DFT results

Within r2SCAN+D3(BJ), a Hf(Cu) center in BaCu2O2 [I41/amd] (site fraction 1/12) (remark: doubtful) is found to have a calculated maximum bandgap in the neighbourhood of the Fermi energy of 0.646 eV. Within HSE06 hybrid DFT, Pd substituting for Cd in CdAs2 [I4122] (1 in 16) is found to have a calculated maximum bandgap in the neighbourhood of the Fermi energy of 0.613 eV and a calculated E_gap (HOMO-LUMO) of 0.613 eV. When undoped CdAs2 (I4122) is measured, the band gap is 1.0 eV (298 K). A neutral Vac(Pb) center (site 1 of 3) in Pb5SnSe6 [P-3m1] (36-atom host supercell) was studied in HSE12s (remark: doubtful), where its calculated maximum bandgap in the neighbourhood of the Fermi energy equals 0.724 eV. CuInBrI3 [P1] was studied in HSE06 hybrid DFT, where its calculated maximum bandgap in the neighbourhood of the Fermi energy equals 2.820 eV and its calculated E_gap (HOMO-LUMO) equals 2.820 eV. Within HSE06 hybrid DFT, Ba3Fe3Si2TaO14 [P321] (remark: not the ground state) is found to have a calculated maximum bandgap in the neighbourhood of the Fermi energy of 3.861 eV, a calculated E_gap (HOMO-LUMO) of 3.861 eV and a largest atomic spin magnetic moment of 4.001 Bohr magnetons. Within r2SCAN meta-GGA, a Cd(Tl) center (site 1 of 2) in AcYTl2Se4 [P2/m] (site fraction 1/8) is found to have a calculated maximum bandgap in the neighbourhood of the Fermi energy of 0.728 eV and a calculated E_gap (HOMO-LUMO) of 0.123 eV. A neutral N(P) center in Al5NP4 [I-4] (30-atom host supercell) was studied in HSE06 hybrid DFT, where its calculated maximum bandgap in the neighbourhood of the Fermi energy equals 2.175 eV and its calculated E_gap (HOMO-LUMO) equals 2.175 eV. A Pt(Cu) center in SrCu2O4 [I41/a] (site fraction 1/8) was studied in HSE06 hybrid DFT, where its calculated maximum bandgap in the neighbourhood of the Fermi energy equals 1.674 eV, its calculated E_gap (HOMO-LUMO) equals 1.674 eV, its net spin magnetic moment per cell equals 1 Bohr magnetons and its largest atomic spin magnetic moment equals 0.466 Bohr magnetons. SrScPO [Pmc21] was studied in r2SCAN meta-GGA, where its calculated maximum bandgap in the neighbourhood of the Fermi energy equals 1.702 eV and its calculated E_gap (HOMO-LUMO) equals 1.702 eV. A neutral Ti vacancy in BaSrTiSe4 [P21/m] (28-atom cell) was studied in DFT (PBEsol), where its calculated maximum bandgap in the neighbourhood of the Fermi energy equals 1.299 eV and its calculated E_gap (HOMO-LUMO) equals 1.299 eV. NaHf2N3 [P-3m1] was studied in GAM, where its calculated maximum bandgap in the neighbourhood of the Fermi energy equals 1.977 eV and its calculated E_gap (HOMO-LUMO) equals 1.977 eV. Within HSE06 hybrid DFT, Al3PAs2 [C2] is found to have a calculated maximum bandgap in the neighbourhood of the Fermi energy of 1.998 eV and a calculated E_gap (HOMO-LUMO) of 1.998 eV. GaAl5P4As2 [Cm] was studied in B3LYP, where its calculated maximum bandgap in the neighbourhood of the Fermi energy equals 2.954 eV and its calculated E_gap (HOMO-LUMO) equals 2.954 eV. Within HSE12s, Sb substituting for Te in Li2MgGeTe4 [I-4] (1 in 16) is found to have a calculated maximum bandgap in the neighbourhood of the Fermi energy of 1.016 eV, a calculated E_gap (HOMO-LUMO) of 1.016 eV, a net spin magnetic moment per cell of 1 Bohr magnetons and a largest atomic spin magnetic moment of 0.344 Bohr magnetons. O substituting for F (10-fold site) in K2ThF6 [P-62m] (8.33% O) was studied in HSE06 hybrid DFT, where its calculated maximum bandgap in the neighbourhood of the Fermi energy equals 3.894 eV, its calculated E_gap (HOMO-LUMO) equals 3.894 eV, its net spin magnetic moment per cell equals 1 Bohr magnetons and its largest atomic spin magnetic moment equals 0.917 Bohr magnetons. Within r2SCAN meta-GGA, Cu substituting for Cd in CdZnTe2 [R3m] (1 in 7) is found to have a calculated maximum bandgap in the neighbourhood of the Fermi energy of 1.169 eV and a calculated E_gap (HOMO-LUMO) of 0.000 eV. A Bi(P) center in chalcopyrite ZnSnP2 [I-42d] (doped with 12.5% bismuth) was studied in HSE06 hybrid DFT, where its calculated maximum bandgap in the neighbourhood of the Fermi energy equals 0.928 eV and its calculated E_gap (HOMO-LUMO) equals 0.928 eV. Experiment gives undoped ZnSnP2 (chalcopyrite, I-42d) a band gap of 1.6 eV (direct, approximate value). Si substituting for Sb in SbPS4 [C2221] (1 in 8) was studied in r2SCAN+rVV10, where its calculated maximum bandgap in the neighbourhood of the Fermi energy equals 1.734 eV and its calculated E_gap (HOMO-LUMO) equals 0.000 eV. Bi2Si3O9 [P63/m] was studied in r2SCAN+rVV10, where its calculated maximum bandgap in the neighbourhood of the Fermi energy equals 4.215 eV and its calculated E_gap (HOMO-LUMO) equals 4.215 eV. double perovskite Ca2FeSbO6 was studied in HSE06 hybrid DFT (remark: not the ground state), where its calculated maximum bandgap in the neighbourhood of the Fermi energy equals 3.255 eV, its calculated E_gap (HOMO-LUMO) equals 3.255 eV and its largest atomic spin magnetic moment equals 4.195 Bohr magnetons. Within DSH, a neutral O vacancy (site 3 of 4) in KIO3 [R3] (40-atom cell) is found to have a calculated maximum bandgap in the neighbourhood of the Fermi energy of 4.895 eV and a calculated E_gap (HOMO-LUMO) of 4.895 eV. Experiment gives undoped KIO3 (P1) an optical gap of 4.02 eV (single crystal, 298 K, optical absorption edge). Within MVS, Ge substituting for Ga in GaAl4P2As3 [R3m] (1 in 4) is found to have a calculated maximum bandgap in the neighbourhood of the Fermi energy of 1.661 eV and a calculated E_gap (HOMO-LUMO) of 0.000 eV. Tl substituting for Cd in chalcopyrite CdSiAs2 [I-42d] (1 in 8) was studied in HSE06 hybrid DFT, where its calculated maximum bandgap in the neighbourhood of the Fermi energy equals 0.690 eV and its calculated E_gap (HOMO-LUMO) equals 0.000 eV. Measurements on undoped CdSiAs2 (I-42d) find a band gap of 1.6 eV. Within vdW-DF, a Pd(Ni) center in monoclinic NiWO4 (doped with 12.5% palladium) (remark: not the ground state) is found to have a calculated maximum bandgap in the neighbourhood of the Fermi energy of 0.625 eV and a calculated E_gap (HOMO-LUMO) of 0.625 eV. Measurements on NiWO4 (P2/c) find an optical gap of 3.0 eV (from a Tauc plot that assumes an indirect gap, at room temperature, by optical absorption, on a platelet of compacted powder).